DFT results

Q: What does r2SCAN+U+rVV10 give for inverse spinel Co2TiO4 [Imma, orthorhombic]?
A: The computed smallest direct gap is 1.42 eV.

Task: estimate the HSE06 result for K2CuF4 [I4/mmm, tetragonal].
Answer: computed smallest direct gap 3.74 eV

Q: What does HSEsol give for KNa2Be3Sb3 [P-6m2, hexagonal]?
A: The computed smallest direct gap is 1.94 eV, the mass per unit volume is 3.67 g/cm^3 and the decomposition energy (negative if stable) is 6 meV per atom.

Q: What does PBE give for FeCrVO7 [Cc, monoclinic]?
A: The computed smallest direct gap is 1.21 eV.

When Li2GeO3 (Cmc21) is measured, the optical gap is 6.0 eV.
Task: estimate the r2SCAN result for Li2GeO3 [C2/c, monoclinic].
Answer: computed smallest direct gap 5.53 eV

Q: What does HSE06 give for SrPbAu4S4 [C2, monoclinic]?
A: The computed smallest direct gap is 2.58 eV.

Task: estimate the HSE06 result for BiBO3 [R-3c].
Answer: computed smallest direct gap 4.46 eV

Q: What does HSE06 give for NaMg2Zn2Sb3 [R-3m, rhombohedral]?
A: The computed smallest direct gap is 1.37 eV.

Q: What does HSE06 give for CsZnAuSe2 [Cmme, orthorhombic]?
A: The computed smallest direct gap is 2.81 eV.

Q: What does HSE06 give for CaCu2S2 [I41/amd, tetragonal]?
A: The computed smallest direct gap is 2.80 eV, the mass per unit volume is 3.82 g/cm^3 and the decomposition energy (negative if stable) is 40 meV per atom.

Q: What does r2SCAN give for Na3Nb3O6(BO3)2 [P31m, trigonal]?
A: The computed smallest direct gap is 3.25 eV.

Q: What does r2SCAN give for La2ReO5 [C2/m]?
A: The computed smallest direct gap is 1.27 eV.

Measurements on TiOCl (Pmmn) find a band gap of 2.0 eV (orthorhombic FeOCl type, optical spectroscopy) and a density of 3.14 g/cm³ (orthorhombic).
Task: estimate the HSE06 result for FeOCl-type TiOCl.
Answer: computed smallest direct gap 2.56 eV and mass per unit volume 2.86 g/cm^3

Task: estimate the HSE06 result for Sc2CI2 [R-3m, rhombohedral].
Answer: computed smallest direct gap 1.93 eV

Task: estimate the HSE06 result for NbI4 [P21/c].
Answer: computed smallest direct gap 1.24 eV

Q: What does r2SCANh give for YAc2O4(N3) [Cmmm, orthorhombic]?
A: The computed smallest direct gap is 3.75 eV, the mass per unit volume is 6.45 g/cm^3 and the decomposition energy (negative if stable) is 195 meV per atom.

Experimentally, KTaO3 (Pm-3m) has a smallest direct gap of 4.35 eV (single crystal, spectroscopic ellipsometry), a band gap of 3.6 eV (n-type) and a density of 6.97 g/cm³ (perovskite).
Task: estimate the HSE06 result for KTaO3 [Pm-3m, cubic].
Answer: computed smallest direct gap 4.24 eV, computed SOC-corrected band gap 3.45 eV, mass per unit volume 7.03 g/cm^3 and decomposition energy (negative if stable) -65 meV per atom

Q: What does HSEsol give for ZnInAlTe4 [I-4, tetragonal]?
A: The computed smallest direct gap is 2.17 eV and the mass per unit volume is 5.44 g/cm^3.

Q: What does HSE06 give for Ge5Sb4I10 [P-3m1, trigonal]?
A: The computed smallest direct gap is 0.38 eV.

Task: estimate the r2SCAN+D4 result for NH4ClO2 [P-421m, tetragonal].
Answer: computed smallest direct gap 3.32 eV

Task: estimate the r2SCAN result for In6ReO12 [R-3].
Answer: computed smallest direct gap 0.48 eV

Q: What does HSE06 give for Sr2IBrF2 [P4mm, tetragonal]?
A: The computed smallest direct gap is 5.74 eV.

Q: What does r2SCAN give for RbLiOs2O6 [P-31m]?
A: The computed smallest direct gap is 1.50 eV.

Q: What does HSEsol give for Cs2PdSb2 [Cmcm, orthorhombic]?
A: The computed smallest direct gap is 1.50 eV, the mass per unit volume is 5.36 g/cm^3 and the decomposition energy (negative if stable) is -61 meV per atom.